Computed values

crystal & symmetry & case & functional & result & observed \\
\hline
monoclinic Bi₂Ru₆Ti₄SbAs & #8 & (001) in-plane biaxial strain of -3% & DFT (r2SCAN) & maximum first-shell bond length around antimony 3.167 Å; εzz (z normal to the (001) plane) 2.893 % & - \\
triclinic C₆H₁₆O₄P₂ & #2 & external pressure of 2 GPa & HSE06+D3 & cell length a 4.695 Å; lattice parameter b 6.172 Å; c-axis length 8.342 Å; mass per unit volume 1.603 g/cc; avg. NN distance rNN 1.116 Å; shortest C–neighbor distance in the first coordination shell 1.091 Å & C6H16O4P2 (P-1): a = 5.109, b = 6.242, c = 8.88 Å (single crystal, 294.2 K, single-crystal X-ray diffraction, on the paper's own axes) \\
trigonal Cd₅MgS₃Te₃ & #156 & - & MS2 & average volume per atom 29.6 Å^3/atom & - \\
monoclinic Ag₃Ta₅ & #12 & (010) in-plane biaxial strain of +1.6% & DFT (LDA) & theoretical Eg 0.00 eV & - \\